DFT results

* beta-lithium aluminide, uniaxial strain ε = +1.5% along [111]: DFT (r2SCAN) phonon-limited resistivity at 300 K 37.5 μΩ cm; vs lab value: unstrained LiAl (Fd-3m): resistivity 27 μΩ cm (295 K)
* fluoroperovskite cesium calcium fluoride: DFT (r2SCAN) theoretical band gap 7.98 eV
* zinc-blende Si0.5Ge0.5: DFT-PBEsol bulk modulus 81 GPa
* ordered GaP0.5Sb0.5 (No. 156): DFT-PBEsol density of states within about 0.2 eV of the Fermi level 0.055 states/eV per atom, shear modulus (Hill average) 36.53 GPa, Young's modulus (Hill average) 91.89 GPa, elastic constant C11 113.8 GPa, elastic constant C12 41.92 GPa, elastic constant C13 28.24 GPa
* Ir3RhAl4 (Im-3m): DFT-PBEsol energy of formation -0.97 eV/atom
* zinc-blende ZnSe (F-43m), -0.8% biaxial strain in the (001) plane: PBEsol on HSE06 bands + SOC electron mobility at 300 K (mean over directions) 805.0 cm²/(V s), electron mobility at 300 K (in the strained plane, on average) 804.6 cm²/(V s), electron mobility at 300 K (normal to the strained plane) 805.9 cm²/(V s), hole mobility at 300 K (mean over directions) 83.53 cm²/(V s), hole mobility at 300 K (in the strained plane, on average) 89.22 cm²/(V s), hole mobility at 300 K (normal to the strained plane) 72.15 cm²/(V s); vs lab value: unstrained ZnSe (sphalerite, F-43m): electron mobility 540 cm²/(V s) (298 K); unstrained ZnSe (zincblende, F-43m): hole mobility 28 cm²/(V s) (300 K, intrinsic)
* breithauptite (NiSb) (P63/mmc), +3% uniaxial strain along [0001]: DFT (r2SCAN) volume 17.4 Å³/atom; vs lab value: unstrained NiSb (P63/mmc): volume 17.28 Å³/atom (diffraction)
* ordered W0.875Mo0.125 (No. 115): DFT (LDA) (remark: doubtful: it includes the strain energy of another functional's geometry) energy of formation 0.10 eV/atom
* MgTe (Fm-3m): PET-OMAD-S (machine-learned potential) shear modulus (Hill average) 30.86 GPa, Young's modulus (Hill average) 77.43 GPa, elastic constant C11 104.2 GPa, elastic constant C12 26.79 GPa, elastic constant C44 26.52 GPa, Poisson's ratio (Hill average) 0.255
* Ir2N (No. 225): MACE-MPA-0 (machine-learned potential) energy of formation 1.34 eV/atom
* HgZn2S3 (No. 156): DFT-PBEsol (remark: doubtful) mean electronic relative permittivity 7.794, long-wavelength refractive index (mean over directions) 2.792
* NaCl-type sodium bromide, uniaxial strain ε = +2% along [001]: WC theoretical smallest direct gap 3.998 eV; vs lab value: unstrained NaBr (NaCl structure, Fm-3m): band gap 7.5 eV
* rutile stannic oxide, -1.5% equibiaxial strain in (001), other strain components zero: PBEsol+SOC mean electron mass 0.19 m_e; vs lab value: unstrained SnO2 (P42/mnm): electron mass 0.3 m_e (density-of-states)
* RuIrAgMo (No. 156): PET-MAD-S 1.6 (machine-learned potential) shear modulus (Hill average) 76.79 GPa, Young's modulus (Hill average) 205.1 GPa, elastic constant C11 397.4 GPa, elastic constant C12 204.0 GPa, elastic constant C13 90.53 GPa, elastic constant C33 338.5 GPa
* PbAs2O6 (P-31m), on the lattice of PbSb2O6: DFT-PBEsol mean distance to the nearest neighbour 2.025 Å, mean distance from the As site to its 6 nearest neighbours 1.946 Å
* WMoCAl (P3m1): MACE-MPA-0 (machine-learned potential) elastic constant C44 92.00 GPa, Poisson's ratio (Hill average) 0.304, longitudinal speed of sound in a polycrystal 5.825 km/s, transverse speed of sound in a polycrystal 3.088 km/s, elastic Debye temperature 435.5 K
* half-Heusler TiPdGe, under an applied pressure of 10 GPa: DFT (LDA) volume 15.7 Å³/atom; vs lab value: TiPdGe (P-62m) at ambient pressure: volume 15.52 Å³/atom (293 K, diffraction)
* AlBP2 (No. 156), uniaxial strain ε = +3% along [1-100]: DFT-PBE energy relative to the unstrained cell 7.548 meV/atom, uniaxial stress, positive in tension 4.916 GPa
* tetragonal SrC2 (I4/mmm): HSE06@PBE theoretical band gap 2.91 eV
* cubic potassium trifluorozincate: DFT-PBE mean electron mass 0.44 m_e
* cesium silver antimony chloride double perovskite, under an applied pressure of 6 GPa: DFT (LDA) theoretical smallest direct gap 2.166 eV
* BaAlGeH (No. 156): DFT (r2SCAN) energy of formation -0.62 eV/atom
* B2 cobalt aluminide (No. 221), uniaxial strain ε = +2.25% along [110]: DFT-PBEsol (remark: doubtful) mean Fermi velocity 2.878 10⁵ m/s
* Ba3MgS4 (No. 221): DFT-PBEsol hole mass (harmonic mean over directions) 0.472 m_e, shear modulus (Hill average) 27.21 GPa, Young's modulus (Hill average) 69.01 GPa, highest zone-centre vibration of the computed cell 214.7 cm⁻¹, Poisson's ratio (Hill average) 0.268, longitudinal speed of sound in a polycrystal 4.618 km/s
* AlBNAs (No. 160), biaxially strained by +0.8% in the (10-10) plane: DFT (r2SCAN) volume 12.6 Å³/atom
* beta-LiPb (Pm-3m): DFT-PBEsol volume 21.6 Å³/atom; vs lab value: volume 21.84 Å³/atom (diffraction)
* delta-Pd2Al3: DFT (r2SCAN) energy of formation -0.81 eV/atom
* lithium antimonide (No. 225), uniaxial strain ε = -0.75% along [111]: DFT-PBE theoretical band gap 0.67 eV; vs lab value: unstrained Li3Sb (β, Fm-3m): band gap 1.25 eV
* antiperovskite Sc3InC (No. 221): DFT-PBEsol lattice constant a 4.506 Å, density 4.751 g/cm³, mean distance to the nearest neighbour 2.439 Å, mean distance from In to its 12 nearest neighbours 3.186 Å; vs lab value: a = 4.54 Å (powder)
* A15 Nb3Sn (Pm-3n): PET-OMAD-S (machine-learned potential) volume 18.2 Å³/atom; vs lab value: volume 18.33 Å³/atom (diffraction)
* MoGe (No. 187): DFT-PBEsol energy of formation -0.11 eV/atom
* rock-salt lanthanum monosulfide, biaxially strained by +3% in the (001) plane: PET-MAD-S 1.6 (machine-learned potential) energy relative to the unstrained cell 27.01 meV/atom, mean in-plane stress, positive in tension 5.138 GPa